[r²SCAN] Co2GaAl4 in C2/m, no. 12: crystallographic density D_x = 5.03 g/cc, signed distance to the hull of all other phases (positive above) = 33 meV per atom, E_coh per atom = 4.15 eV per atom, N(E_F) = 0.28 per eV per atom
[r²SCAN] La11Co5Zn3 in Cm: net magnetization = 0.05 μ_B/atom
[r²SCAN] KBe2(BO3)F2 (KBBF) in R-3c, no. 167: atomic volume = 11.6 A^3/atom; vs experiment: volume = 11.77 Å³/atom (298 K, diffraction)
[r2SCAN+U] MnCrRh2O6 in P1, no. 1: theoretical minimum direct band gap = 0.66 eV
[r²SCAN] Co2AlGe2 in P-3m1, no. 164: ΔE_f = -0.17 eV per atom
[r²SCAN] double perovskite Dy2CoTiO6 (remark: 4f moments left out): net magnetization = 0.00 μ_B/atom
[r²SCAN] Hf2Al3C4 in R-3m, no. 166: ΔE_f = -0.60 eV per atom
[r²SCAN] Os2ZrSi in Fm-3m, no. 225, spin-paired calculation: crystallographic density D_x = 13.79 g/cc, E_coh per atom = 7.10 eV per atom
[r²SCAN] LuUF6 in P2_1/m, no. 11: atomic volume = 12.9 A^3/atom
[GGA-PBE] ferroelectric α-potassium tetrabromozincate: ΔE_f = -1.43 eV per atom
[r²SCAN] YNi2B2 in C2/c: B_0 = 173 GPa
[r²SCAN] Ba(CN)2 in R-3m: atomic volume = 21.0 A^3/atom
[a test of r2SCAN+U's magnetic order (no splitting calculated)] MgMnGe2O6 in C2/c, no. 15: average altermagnetic spin splitting (HSE06) = 0.000 eV
[a learned potential, on a structure that the potential relaxed and DFT didn't] NiAlS2 in I-42d: MLIP-relaxed volume (no DFT relaxation) = 17.97 A^3/atom, MLIP formation energy (MLIP-relaxed structure, no DFT relaxation) = -0.903 eV per atom, ML-potential decomposition energy (negative if stable, structure relaxed by the potential and not by DFT) = 62 meV per atom
[r2SCAN+rVV10] LiAg2VO4 in Pmn2_1, no. 31: B_0 = 73 GPa
[r2SCAN+U+rVV10] Na2MnI4 in Pbam, no. 55: ΔE_f = -1.17 eV per atom